Computed values

* orthorhombic germanium diarsenide [Pbam]: HSE06 hybrid DFT theoretical band-gap energy 1.26 eV [expt.: band gap 1.06 eV]
* monoclinic CsSb5S8 [Cm]: an optimally tuned hybrid with spin-orbit coupling theoretical band-gap energy 1.49 eV
* rhombohedral Y6TeO12 [R-3]: HSE06 hybrid DFT theoretical band-gap energy 4.75 eV
* orthorhombic Pt2Tm5Te2 [Cmcm]: HSE06 hybrid DFT (remark: 4f levels left out) theoretical band-gap energy 0.00 eV
* monoclinic Ti4Tl2O9 [C2/m]: HSE06 hybrid DFT theoretical band-gap energy 3.95 eV
* monoclinic Al5As3Se3 [Cm]: r2SCAN meta-GGA theoretical band-gap energy 1.41 eV
* monoclinic HgAg2GeTe2Se2 [C2]: HSE06 hybrid DFT theoretical band-gap energy 0.69 eV
* tetragonal AlIn2Sb3 [I-4m2]: HSE06 hybrid DFT theoretical band-gap energy 0.85 eV
* rhombohedral WMg3O6 [R-3]: HSE06 hybrid DFT theoretical band-gap energy 4.92 eV
* monoclinic Zn2Li3SbO6 [C2/m]: r2SCANh theoretical band-gap energy 4.41 eV
* rhombohedral Ga2Mg3Se6 [R3]: HSE06 hybrid DFT theoretical band-gap energy 2.33 eV
* orthorhombic cesium nitrate [Pmmn]: HSE06 hybrid DFT theoretical band-gap energy 5.21 eV
* Mg4TeSe3 [R3m]: HSE06 hybrid DFT theoretical band-gap energy 2.46 eV
* cubic Pt2La2O7 [Fd-3m]: r2SCAN meta-GGA theoretical band-gap energy 1.25 eV
* K2MgSnTe4 [I-42m]: HSE06 hybrid DFT theoretical band-gap energy 1.75 eV
* Y2TiO5 [Pnma]: G0W0 with spin-orbit coupling theoretical band-gap energy 4.23 eV